{"compound": "CaAgCl6", "space_group": "R-3m", "system": "on the lattice of BaAgCl6", "method": "hybrid DFT (HSE06)", "D(E) averaged from about 0.2 eV below to about 0.2 eV above EF [states/eV per atom]": 0.193}
{"compound": "orthorhombic silver antimony telluride", "space_group": "No. 38", "measured": "AgSbTe2 (alloy, Fm-3m): longitudinal speed of sound 2.758 km/s (97% dense, ultrasonic pulse-echo)", "method": "WC", "D(E) averaged from about 0.2 eV below to about 0.2 eV above EF [states/eV per atom]": 0.414, "average electron speed at the Fermi level [10⁵ m/s]": 6.545, "VRH shear modulus G [GPa]": 19.34, "Hill-averaged Young's modulus [GPa]": 52.84, "VRH Poisson's ratio": 0.366, "speed of sound (longitudinal, polycrystalline) [km/s]": 3.499}